tetragonal ordered Cd0.5Zn0.5Se (P-4m2) was studied in r2SCAN meta-GGA, where its a equals 4.146 angstrom, its unit-cell parameter c equals 5.971 angstrom, its crystallographic density Dx equals 5.432 g/cm^3 and its average distance from each atom to its closest neighbor equals 2.515 angstrom.
Li2CaGeO4 (I-42m) was studied in DFT (PBEsol), where its a equals 5.120 angstrom, its unit-cell parameter c equals 6.569 angstrom, its crystallographic density Dx equals 3.676 g/cm^3 and its average distance from each atom to its closest neighbor equals 1.892 angstrom. In experiments on it, a = 5.141, c = 6.595 Å (diffraction).
Within DFT (PBEsol), half-Heusler hafnium nickel stannide (F-43m) is found to have an a of 6.034 angstrom, a crystallographic density Dx of 10.76 g/cm^3, an average distance from each atom to its closest neighbor of 2.613 angstrom and an average distance between Sn and its 4 nearest neighbours of 2.613 angstrom. In the lab, it shows a = 6.076 Å (laboratory powder XRD) and a density of 10.5 g/cm³ (AgAsMg type, powder, X-ray density).
hexagonal carborundum (P-6m2) (biaxially strained by -1.5% in the (0001) plane) was studied in rev-vdW-DF2, where its a equals 3.055 angstrom, its unit-cell parameter c equals 6.637 angstrom, its crystallographic density Dx equals 2.481 g/cm^3, its average distance from each atom to its closest neighbor equals 1.764 angstrom, its shortest Si nearest-neighbour distance equals 1.764 angstrom and its longest Si bond length in the first coordination shell equals 1.764 angstrom. As measured, unstrained SiC (phase not stated) has a density of 3.18 g/cm³ (fibre).
tetragonal HfNbC2 (P4/mmm) was studied in DFT (PBEsol), where its a equals 3.201 angstrom, its unit-cell parameter c equals 4.516 angstrom, its crystallographic density Dx equals 10.60 g/cm^3 and its average distance from each atom to its closest neighbor equals 2.258 angstrom.
Within DFT (PBEsol), rock-salt AgBr (Fm-3m) is found to have an a of 5.675 angstrom, a crystallographic density Dx of 6.823 g/cm^3, an average distance from each atom to its closest neighbor of 2.838 angstrom and an average distance between Ag and its 6 nearest neighbours of 2.838 angstrom. When it is measured, a = 5.767 Å (rock salt) and the density is 6.47 g/cm³ (face centered cubic).
trigonal Ga2AlN3 (P3m1) (biaxially strained by +3% in the (0001) plane) was studied in DFT (PBEsol), where its a equals 3.249 angstrom, its unit-cell parameter c equals 7.632 angstrom, its crystallographic density Dx equals 4.962 g/cm^3, its average distance from each atom to its closest neighbor equals 1.936 angstrom, its shortest N nearest-neighbour distance equals 1.894 angstrom and its longest N bond length in the first coordination shell equals 1.979 angstrom.
Within DFT (PBEsol), zinc-blende ZnS (12 GPa) is found to have an a of 5.149 angstrom, a crystallographic density Dx of 4.742 g/cm^3, an average distance from each atom to its closest neighbor of 2.229 angstrom, a shortest Zn nearest-neighbour distance of 2.229 angstrom, a longest Zn bond length in the first coordination shell of 2.229 angstrom and a ΔV/V0 of -10.92 %. Experimentally, ZnS (cubic, F-43m) at ambient pressure has a = 5.41 Å (300 K). Experimentally, ZnS (zinc blende, F-43m) at ambient pressure has a density of 4.1 g/cm³ (average for mineral).
Within r2SCAN meta-GGA, trigonal HfSiC2 (P3m1) is found to have an a of 3.365 angstrom, a unit-cell parameter c of 5.339 angstrom, a crystallographic density Dx of 7.314 g/cm^3 and an average distance from each atom to its closest neighbor of 1.946 angstrom.
wurtzite zinc monoxide (P63mc) (biaxially strained by -0.8% in the (0001) plane) was studied in DFT (PBEsol), where its a equals 3.212 angstrom, its unit-cell parameter c equals 5.268 angstrom, its crystallographic density Dx equals 5.743 g/cm^3, its average distance from each atom to its closest neighbor equals 1.968 angstrom, its shortest O nearest-neighbour distance equals 1.968 angstrom and its longest O bond length in the first coordination shell equals 1.974 angstrom. As measured, unstrained ZnO (hexagonal, P63mc) has a = 3.249, c = 5.205 Å. As measured, unstrained ZnO (zincite, P63mc) has a density of 5.606 g/cm³.
Within DFT (PBEsol), delta′-niobium(III) nitride (P63/mmc) is found to have an a of 2.958 angstrom, a unit-cell parameter c of 5.503 angstrom, a crystallographic density Dx of 8.517 g/cm^3 and an average distance from each atom to its closest neighbor of 2.193 angstrom. Experimentally, it has a = 2.97, c = 5.55 Å (δ'). Experimentally, NbN (cubic, Fm-3m) has a density of 8.47 g/cm³ (298 K).
Li2O (Fm-3m) was studied in DFT (PBEsol), where its a equals 4.586 angstrom, its crystallographic density Dx equals 2.058 g/cm^3 and its average distance from each atom to its closest neighbor equals 1.986 angstrom. Measurements on Li2O (Fm-3m) find a = 4.62 Å (diffraction) and a density of 2 g/cm³ (293 K).